DFT results

HSE06 predicts that Nb substituting for Si in thortveitite (Sc2Si2O7) (C2/m) (1 in 8) has a computed largest eigenvalue gap in the neighborhood of the Fermi level of 4.212 eV, a computed highest occupied to lowest unoccupied eigenvalue gap of 1.906 eV, a total spin magnetic moment of the cell of 1 Bohr magnetons and a highest spin magnetic moment among all atomic sites of 0.458 Bohr magnetons.
Measurements on PbO (P4/nmm) find a band gap of 1.94 eV (an indirect gap, at 300 K, by optical absorption, on a single crystal). HISS gives Ru on the Pb site in litharge (plumbous oxide) (sublattice concentration 1/16) (remark: doubtful) a computed largest eigenvalue gap in the neighborhood of the Fermi level of 1.488 eV.
In the lab, undoped CuCNS (beta, hexagonal (rhombohedral), R3m) shows a band gap of 3.6 eV (powder, UV-visible absorption). r²SCAN predicts that Ti on the Cu site in 3R beta-CuCNS (sublattice concentration 1/16) has a computed largest eigenvalue gap in the neighborhood of the Fermi level of 0.904 eV and a computed highest occupied to lowest unoccupied eigenvalue gap of 0.825 eV.
DSH predicts that Sn on the Al site in tetragonal AgAlSiO₄ (No. 82) (sublattice concentration 1/5) has a computed largest eigenvalue gap in the neighborhood of the Fermi level of 3.189 eV, a computed highest occupied to lowest unoccupied eigenvalue gap of 1.841 eV, a total spin magnetic moment of the cell of 1 Bohr magnetons and a highest spin magnetic moment among all atomic sites of 0.283 Bohr magnetons.
When undoped CaTiO3 (Pnma) is measured, the band gap is 3.5 eV (powder). HSE06 gives Co on the Ca site in orthorhombic calcium titanium trioxide (No. 62) (sublattice concentration 1/8) (remark: doubtful) a computed largest eigenvalue gap in the neighborhood of the Fermi level of 3.356 eV.
PBEsol predicts that Na on the Li site in cubic LiScIrSb (No. 216) (x_Na = 12.5%) has a computed largest eigenvalue gap in the neighborhood of the Fermi level of 0.788 eV and a computed highest occupied to lowest unoccupied eigenvalue gap of 0.788 eV.
HSE06 gives Sb substituting for Se (next to 3 Cu and 1 Ta) in Cu6TaNbSe8 (I-4m2) (1 in 16) a computed largest eigenvalue gap in the neighborhood of the Fermi level of 1.482 eV and a computed highest occupied to lowest unoccupied eigenvalue gap of 0.000 eV.
When Sr2FeTaO6 (alloy, Pnma) is measured, the band gap is 2.08 eV (nanostructure, diffuse reflectance). HSE06 predicts that cubic Sr₂FeTaO₆ (No. 225) (remark: not the ground state) has a computed largest eigenvalue gap in the neighborhood of the Fermi level of 2.791 eV, a computed highest occupied to lowest unoccupied eigenvalue gap of 2.791 eV and a highest spin magnetic moment among all atomic sites of 4.242 Bohr magnetons.